Compound & Space group & Case & measured & Functional & K$_{0}$ [GPa] \\
\hline
PdSe & P6$_{3}$/mmc, No. 194 & - & - & MACE-MPA-0 (machine-learned potential) & 113 \\
rock salt InN & Fm$\bar{3}$m, No. 225 & in the unit cell of ZrN & InN (rock-salt, Fm-3m): bulk modulus 163 GPa (high-pressure phase, zero-pressure value, energy-dispersive XRD) & BLYP & 196 \\
Mo2O5 & Cmmm & - & - & DFT-LDA & 247 \\
IrPt3Ni4Si8 & Pm & - & - & SevenNet-0 (machine-learned potential) & 142 \\
HfSi$_{5}$N$_{8}$ & F$\bar{4}$3m, No. 216 & - & - & GFN1-xTB (tight binding) & 207 \\
rock-salt CsBr & Fm-3m & - & CsBr (B2 (CsCl-type), Pm-3m): bulk modulus 15.7 GPa & WC & 14 \\
ordered Nb$_{0.5}$Ta$_{0.5}$ & Pm$\bar{3}$m, No. 221 & - & - & DFT (PBEsol) & 196 \\
CeLaZn$_{4}$ & Imm2, No. 44 & - & - & MACE-MPA-0 (machine-learned potential) & 48 \\
antiperovskite Sc$_{3}$BPb & - & - & - & DFT (PBEsol) & 85 \\
Hg4SSe2Te & P3m1 & - & - & DFT (PBE) & 41 \\
ReWMoO$_{9}$ & P2/m, No. 10 & - & - & PET-OMat-S (machine-learned potential) & 165 \\
BaVO$_{2}$S & P4/mmm, No. 123 & - & - & CHGNet 0.3.0 (machine-learned potential) & 89 \\
ordered Mg$_{0.25}$Zn$_{0.75}$S$_{0.5}$Te$_{0.5}$ & P3m1, No. 156 & - & - & DFT (PBE) & 50 \\
B2 TiRu & Pm$\bar{3}$m, No. 221 & - & - & AM05 & 237 \\
NiAgIr$_{2}$ & P4mm, No. 99 & - & - & SevenNet-0 (machine-learned potential) & 188 \\
spinel CdIn2O4 & Fd-3m & on the lattice of ZnIn2O4 & - & DFT (PBE) & 190 \\
TlAlPAs & P3m1, No. 156 & - & - & SevenNet-0 (machine-learned potential) & 59 \\
ordered Ca$_{0.5}$Ba$_{0.5}$O$_{2}$ & P2$_{1}$/c, No. 14 & - & - & DFT (PBEsol) & 82 \\
alpha-quartz SiO$_{2}$ & - & - & bulk modulus 36.5 GPa (quartz) & DFT (PBE) & 37 \\
B1 AgBr & - & initialized in the P21/m phase & bulk modulus 40.6 GPa (rock salt, 298 K, adiabatic, ultrasonic pulse) & GFN1-xTB (tight binding) & 55 \\
Ga$_{2}$AlAs$_{2}$Sb & I$\bar{4}$m2, No. 119 & - & - & DFT (PBE) & 57 \\
KNaHI & P4mm, No. 99 & - & - & DFT (PBE) & 12 \\
CsCl-type AlRu & - & - & bulk modulus 208 GPa & DFT (PBE) & 204 \\
SnSi3 & P-4m2 & on the lattice of GeSi3 & - & DFT (PBE) & 116 \\
Au$_{3}$As & Pm$\bar{3}$m, No. 221 & - & - & DFT (PBE) & 120 \\
Au2InGaO4 & C2/m & - & - & MACE-MPA-0 (machine-learned potential) & 112 \\
SrZrO$_{3}$ & P4/mbm, No. 127 & - & SrZrO3 (Pnma): bulk modulus 157 GPa (powder, quoted from McKnight et al. and Knight and Bull) & rigid-ion Morse (force field) & 163 \\
Fe$_{2}$CoPd$_{2}$Ni & Amm2, No. 38 & - & - & PET-OMat-S (machine-learned potential) & 155 \\
Nb$_{3}$WIr$_{4}$Si$_{4}$ & Pm, No. 6 & - & - & MACE-MPA-0 (machine-learned potential) & 271 \\
Ba3LaPb2 & Immm & - & - & DFT (PBEsol) & 25 \\
CsRbMnH$_{6}$ & F$\bar{4}$3m, No. 216 & - & - & PET-OMat-S+D3(BJ) (machine-learned potential) & 14 \\
Ga$_{3}$P$_{2}$Sb & P3m1, No. 156 & - & - & r2SCAN meta-GGA & 72 \\